Calculated properties

compound; space group; case; method; remark; computed band gap Eg [eV]; experimental value
MnNiCo₆B₄; #38; -; DFT (PBEsol); -; 0.00; -
Tl2HgGeTe4; I-42m; (100) surface, 8.3 Å film; HISS; -; 1.76; -
ordered Ag₂Te₀.₅S₂.₅; #87; -; hybrid DFT (HSE06); -; 0.00; -
HfSnS2; R-3m; (11-20) surface, 13.9 Å film; hybrid DFT (HSE06); -; 0.00; -
Zn₂PBr; #122; -; PBE0-1/3; -; 3.96; -
K₂MnCl₄Br₂; #139; -; DFT (r2SCAN); -; 0.75; -
ordered SnTe₀.₁₂₅S₀.₈₇₅; #8; -; r²SCAN+rVV10; -; 0.78; -
Ag₂PdCoF₆(110) surface; #2; 6.4 Å thick layer; PBEsol+U; -; 0.62; -
Ca6Mg2O; Fm-3m; (111) surface, 11.7 Å film; hybrid DFT (HSE06); -; 0.00; -
Cu7Zn2; P-62m; -; hybrid DFT (HSE06); -; 0.00; -
Co₂PtPd(100) surface; #129; 8.0 Å thick layer; DFT (r2SCAN); -; 0.00; -
ScAl₂Si₂(0001) surface; #164; 12.3 Å thick layer; hybrid DFT (HSE06); -; 0.00; -
fcc Ir; Fm-3m; -; hybrid DFT (HSE06); -; 0.00; band gap 0 eV (fcc, a metal, no gap)
Rh₂In₂Sn; -; (101̄0) slab, roughly 8 angstroms thick, using the ordered phase's crystallographic axes, outermost indium atoms replaced by lead; hybrid DFT (HSE06); -; 0.00; -
Cs4Rb4Te3Se; I4mm; -; evGW0@r²SCAN; -; 3.24; -
La₃BiIn₄O₁₂; #6; -; hybrid DFT (HSE06); -; 4.22; -
BaSnO₃; #167; -; B3LYP; -; 2.86; BaSnO3 (perovskite, Pm-3m): band gap 3.2 eV
ordered Sc₀.₇₅Al₀.₂₅N(010) surface; #59; 11.1 Å thick layer; vdW-DF-C09; -; 0.38; -
Mg2HfO4; C2/m; (010) surface, 8.2 Å film; DFT (r2SCAN); -; 2.21; -
ordered Ba₀.₅Ca₀.₅P; #187; -; hybrid DFT (HSE06); -; 0.95; -
Cr2Rh5; -; (001) film, about 10 Å thick ({11-23} on the underlying hexagonal axes), with Ni for the outermost Rh; DFT (r2SCAN); doubtful; 0.00; -
V₆Cr₄MoIn; #71; -; HSE12s; -; 0.00; -
LiFeHfTiO₆; #146; -; WC; -; 0.87; -
Ca₃Mg₂In₂; -; (001) slab, roughly 10 angstroms thick, using the ordered phase's crystallographic axes, outermost calcium atoms replaced by barium; hybrid DFT (HSE06); -; 0.00; -
delta′-Ti₂N(101) surface; -; 3.7 Å thick layer; DFT (r2SCAN); -; 0.00; -
ordered Al₀.₈In₀.₂P₀.₄Sb₀.₆; #44; -; HSE12s; -; 1.32; -
FeF₂; -; (001) slab, about 10 Å thick, with bromine in place of the outermost fluorine; DFT-LDA; doubtful: the gap is so narrow that the bands may be crossed or inverted; 0.11; -
Ag₂CdSiS₄(100) surface; #121; 13.8 Å thick layer; HSE12; -; 2.00; bulk Ag2CdSiS4 (Pmn21): band gap 2.56 eV (powder, diffuse reflectance)
Fe3Pd5; Cmmm; -; WC; -; 0.00; -
NaSrBi(101̄0) surface; #189; 21.6 Å thick layer; WC; -; 0.33; -
Bi2Te3-type In₂Te₃; -; isolated sheet, 1-layer slab; rev-vdW-DF2; -; 0.00; bulk In2Te3 (α, F-43m): band gap 1.2 eV (0 K)
Sc₃Pd₂; #127; -; BLYP; -; 0.00; -